First-principles data

| compound | space group | case | functional | remark | result | lab value |
|---|---|---|---|---|---|---|
| Ca2Pt5P2 | P4/mmm | Hf substituting for Ca (16-fold site), sublattice concentration 1/8 | r2SCAN | - | DOS near EF (about ±0.4 eV) 0.278 states/eV per atom | - |
| Ba2Sr2P2O | I4/mmm | (100) surface, thickness t = 7.2 Å | SG4 | - | work function Φ 2.4 eV | - |
| tetragonal spinel GeCu2O4 | - | - | r2SCAN | not the ground state | lattice constant a 5.563 Å; unit cell dimension c 9.749 Å | a = 5.594, c = 9.362 Å (50 K, neutron powder diffraction) |
| HfAg5 | P4/mmm | - | PBEsol | - | V/N 17 Å^3/atom | - |
| Ti2Pd2GaBi | I-42d | - | TASK | - | calculated largest eigenvalue gap in the neighborhood of the Fermi level 0.638 eV; calculated gap between the highest occupied and lowest unoccupied levels 0.638 eV | - |
| SnSi7Ge8 | P3m1 | neutral interstitial O atom, vs. pure elements, 32 atoms/cell | rev-vdW-DF2 | doubtful: it includes the strain energy of another functional's geometry | formation energy E_f -2.2 eV | - |
| Al4PAsSb2 | P3m1 | Ti substituting for Al (next to 1 As and 3 Sb), sublattice concentration 1/36 | PBEsol | - | energy of substitution 1.0 eV | - |
| Pt7Cu | Fm-3m | Bi substituting for Cu, 1 in 4 | r2SCAN | doubtful | energy of substitution 0.5 eV | - |
| Sr4Sb2N | I4/mmm | - | HSE06 | - | DOS near EF (about ±0.2 eV) 0.487 states/eV per atom | - |
| Ca2LaYAg2Te6 | C2/m | - | PBEsol | - | enthalpy of formation -1.2 eV atom⁻¹ | - |
| Ca4FeO5 | I4/m | (100) surface, 7.3 Å film | r2SCAN | - | VBM depth below vacuum 1.6 eV | - |
| YMoN3 | P2_1/m | - | PBEsol | - | compression modulus 133 GPa | - |
| orthorhombic Co2Si | - | Fe substituting for Si, sublattice concentration 1/8 | r2SCAN | - | lattice constant a 4.840 Å; length of lattice vector b 3.729 Å; unit cell dimension c 6.995 Å; ⟨d⟩ from the doped site to its 10 NNs 2.435 Å; change in average atomic volume 0.800 % | - |
| Y2Rh3Au | R-3m | neutral vacancy on the Y sublattice, vs. pure elements, 24 atoms/cell | r2SCAN | - | formation energy E_f 1.9 eV | - |
| Y4In3GaAl8 | I4/mmm | - | PBEsol | - | polycrystalline longitudinal sound velocity 5.321 km/s; S-wave velocity of the polycrystalline material 3.225 km/s; elastic-constant Debye temperature TD 391.1 K | - |
| ZrSn3S5Te3 | P3m1 | As substituting for S (site 1 of 5), sublattice concentration 1/15 | r²SCAN+D3(BJ) | - | lattice constant a 3.800 Å; unit cell dimension c 25.33 Å; ⟨d⟩ from the doped site to its 3 NNs 2.672 Å; change in average atomic volume 0.363 % | - |
| Au7Ag2In2 | C2/m | (110) surface, thickness t = 18.6 Å | HISS | - | calculated energy gap 0.0 eV | - |
| Cu5GaAl2 | I4/mmm | (100) surface, thickness t = 10.5 Å | PBEsol | - | DOS near EF (about ±0.2 eV) 0.291 states/eV per atom | - |
| Ti2Ir2In | P4/mbm | neutral Ti-on-In antisite defect, vs. pure elements, 30 atoms/cell | PET-OMat-S (machine-learned potential) | - | formation energy E_f -0.1 eV | - |
| YCuAl2 | C2/m | La substituting for Y (20-fold site), sublattice concentration 1/9 | r2SCAN | - | energy of substitution 0.0 eV | - |
| Pt9CuSn2 | P4/mmm | - | rev-vdW-DF2 | - | DOS near EF (about ±0.4 eV) 0.754 states/eV per atom | - |
| NaTaN2 | I-42d | (110) surface, thickness t = 7.5 Å | HSE06 | - | calculated smallest direct gap 2.118 eV | - |
| Al3BN2P2 | P3m1 | (11-20) surface, 8.2 Å film | HSE06 | - | E_vac − E_CBM 3.4 eV | - |
| Lu2ScAlO6 | C2/m | Zr substituting for Sc, sublattice concentration 1/4 | SevenNet-l3i5 (machine-learned potential) | - | energy of substitution 1.4 eV | - |
| LiCa5Zn5Sn | Imm2 | - | SG4 | - | DOS near EF (about ±0.4 eV) 0.549 states/eV per atom | - |
| LaTiPO | P4/nmm | - | AM05 | - | DOS near EF (about ±0.4 eV) 0.517 states/eV per atom | - |
| HfZrCSi | P4/mmm | (110) surface, 10.0 Å film | PBEsol | - | DOS near EF (about ±0.2 eV) 0.220 states/eV per atom | - |
| Fe2Ru3CoAl6 | Amm2 | - | PET-OMat-S (machine-learned potential) | - | V/N 13 Å^3/atom | - |
| NbFe | Pm-3m | - | HISS | - | calculated energy gap 0.0 eV | - |
| HfZr4C5 | C2/m | neutral vacancy on the C sublattice (site 3 of 3), vs. pure elements, 30 atoms/cell | PBEsol | - | formation energy E_f 1.0 eV | - |
| CoNiB2 | Amm2 | - | LDA | doubtful: it includes the strain energy of another functional's geometry | alloy formation enthalpy from the Cmcm parent compounds CoB and NiB 3.518 meV/atom | - |
| A15 Fe | - | neutral lattice vacancy (12-fold site), 32-atom supercell | r2SCAN | - | DOS near EF (about ±0.4 eV) 0.640 states/eV per atom; spin polarisation in the vicinity of the Fermi level -61.53 %; total magnetization of the cell 85.06 μB; largest atomic spin magnetic moment 2.897 μB | - |